{"formula": "Y3Cu2", "sg": "Cmmm", "xc": "DFT-r2SCAN", "heat of formation [eV atom⁻¹]": -0.16}
{"formula": "Ba2 Ge1 Rh1", "sg": "No. 160", "xc": "DFT-r2SCAN", "heat of formation [eV atom⁻¹]": -0.56}
{"formula": "Co6 Dy3 Sn5", "sg": "No. 71", "xc": "DFT-r2SCAN", "heat of formation [eV atom⁻¹]": -0.34}
{"formula": "Ba1 Pd1 S2", "sg": "No. 63", "xc": "r²SCANh", "heat of formation [eV atom⁻¹]": -1.50}
{"formula": "Y2Mg2Ti", "sg": "I4/mmm", "xc": "DFT-PBEsol", "heat of formation [eV atom⁻¹]": 0.04}
{"formula": "N2 Sr1 Zn2", "sg": "No. 164", "xc": "r²SCANh", "heat of formation [eV atom⁻¹]": -0.43}
{"formula": "Li6 Pd2 Si1", "sg": "No. 166", "xc": "DFT-r2SCAN", "heat of formation [eV atom⁻¹]": -0.38}
{"formula": "Fe5 Ge2", "sg": "No. 12", "xc": "r²SCAN+rVV10", "heat of formation [eV atom⁻¹]": -0.03}
{"formula": "Mg4 N4 Ti1", "sg": "No. 2", "xc": "DFT-r2SCAN", "heat of formation [eV atom⁻¹]": -1.17}
{"formula": "Be3 O4 Sr1", "sg": "No. 190", "xc": "DFT-r2SCAN", "heat of formation [eV atom⁻¹]": -2.99}
{"formula": "Pb3 Sn1 Te4", "sg": "No. 221", "xc": "r²SCAN+rVV10", "heat of formation [eV atom⁻¹]": -0.43}
{"formula": "N3 Sc2 Ti1", "sg": "No. 12", "xc": "DFT-r2SCAN", "heat of formation [eV atom⁻¹]": -2.10}
{"formula": "YP5 (yttrium pentaphosphide)", "sg": "No. 11", "xc": "r²SCAN+rVV10", "heat of formation [eV atom⁻¹]": -0.66}
{"formula": "ordered SnTe0.75Se0.25", "sg": "No. 13", "xc": "r²SCAN+rVV10", "heat of formation [eV atom⁻¹]": -0.31}
{"formula": "Cs3Bi (tricesium bismuthide)", "sg": "No. 225", "xc": "DFT-r2SCAN", "heat of formation [eV atom⁻¹]": -0.49}
{"formula": "B2 Ca1 La1 Pt8", "sg": "No. 191", "xc": "DFT-r2SCAN", "heat of formation [eV atom⁻¹]": -0.85}
{"formula": "CsPO3 (caesium metaphosphate)", "sg": "No. 14", "xc": "DFT-r2SCAN", "heat of formation [eV atom⁻¹]": -2.45, "measured": "formation enthalpy -1241 kJ/mol (298.15 K, National Bureau of Standards evaluation)"}
{"formula": "C3 Nb1 Ti2", "sg": "No. 71", "xc": "DFT-r2SCAN", "heat of formation [eV atom⁻¹]": -0.90}
{"formula": "As1 Mn1 Ni6", "sg": "No. 123", "xc": "DFT-r2SCAN", "heat of formation [eV atom⁻¹]": -0.17}
{"formula": "Bi2 Ni1 Pd1 Sr1", "sg": "No. 11", "xc": "DFT-r2SCAN", "heat of formation [eV atom⁻¹]": -0.49}
{"formula": "Mg2FeH6 (dimagnesium iron hexahydride)", "sg": "No. 225", "xc": "HSEsol", "heat of formation [eV atom⁻¹]": -0.36, "measured": "formation enthalpy -247.2 kJ/mol"}
{"formula": "Al2 O7 Si1 Sr2", "sg": "No. 4", "xc": "DFT-r2SCAN", "heat of formation [eV atom⁻¹]": -3.33, "measured": "Al2 O7 Si1 Sr2 (P-421m): formation enthalpy -941.83 kcal/mol (298 K)"}
{"formula": "Co4 Ni3", "sg": "No. 139", "xc": "DFT-r2SCAN", "heat of formation [eV atom⁻¹]": 0.00}
{"formula": "Ga1 Nb1 Pt6", "sg": "No. 225", "xc": "DFT-r2SCAN", "heat of formation [eV atom⁻¹]": -0.55}
{"formula": "In1 Nb1 O3", "sg": "No. 148", "xc": "DFT-r2SCAN", "heat of formation [eV atom⁻¹]": -2.30}
{"formula": "Ag1 Fe2 Mo3 O12", "sg": "No. 2", "xc": "r²SCAN+U", "heat of formation [eV atom⁻¹]": -1.73}
{"formula": "Cd3 Se4 Te1 Zn2", "sg": "No. 44", "xc": "HSE06+D3", "heat of formation [eV atom⁻¹]": -0.68}
{"formula": "La1 P1 S1", "sg": "No. 62", "xc": "DFT-r2SCAN", "heat of formation [eV atom⁻¹]": -1.90}
{"formula": "Ba3 Ni1 O9 Sb2", "sg": "No. 194", "xc": "DFT-r2SCAN", "heat of formation [eV atom⁻¹]": -2.25}
{"formula": "Co3 Cu3 O12 Te2", "sg": "No. 148", "xc": "r²SCAN+U", "heat of formation [eV atom⁻¹]": -1.14}
{"formula": "C1 S2 Y3", "sg": "No. 71", "xc": "DFT-r2SCAN", "heat of formation [eV atom⁻¹]": -1.80}
{"formula": "PrFe2B2", "sg": "I4/mmm", "xc": "r²SCAN+rVV10", "heat of formation [eV atom⁻¹]": -0.25}